DFT results

Task: estimate the PET-OMat-S (machine-learned potential) result for Cd2SeS (P-4m2).
Answer: energy relative to the composition-weighted average of CdS and CdSe in their F-43m forms 5.672 meV per atom

Q: What does DFT (PBEsol) give for C substituting for N in GaAlNAs (P3m1) (1 in 9)?
A: The substitution energy E_sub is 1.29 eV.

Task: estimate the DFT-LDA result for the (110) facet of Pd (palladium) (slab thickness = 11.1 Å).
Answer: average DOS within approximately ±0.2 eV of the Fermi level 2.342 states/eV per atom

Task: estimate the DFT (r2SCAN) result for a neutral Ga vacancy (V(Ga)) (site 1 of 2) in Ga2Al3P5 (Cm) (supercell size: 30 atoms, reference: pure elements).
Answer: defect formation enthalpy ΔHf 4.91 eV

Task: estimate the DFT (PBEsol) result for ScGaN2 (P3m1).
Answer: theoretical lowest direct bandgap 2.279 eV

Q: What does PET-OMAD-S (machine-learned potential) give for Sc8AlInN10 (P2/m)?
A: The Hill-averaged shear modulus GH is 141.4 GPa, the Hill-averaged Young's modulus is 342.0 GPa, the highest zone-center phonon frequency of the computed cell is 675.6 cm-1, the energy relative to the composition-weighted average of Sc4InN5 and Sc4AlN5 in their R-3m forms is 10.55 meV per atom, the Poisson's ratio from the Hill-averaged bulk and shear moduli is 0.209 and the longitudinal acoustic velocity (polycrystalline average) is 8.918 km s⁻¹.

In the lab, IrSi (Pnma) shows a work function of 5.08 eV (photoemission in UHV).
Task: estimate the DFT (PBE) result for a MnP-type iridium monosilicide(001) slab (slab thickness = 12.6 Å).
Answer: E_vac − EF 4.78 eV

Q: What does DFT (r2SCAN) give for dreyerite (bismuth orthovanadate)?
A: The theoretical energy gap is 2.85 eV.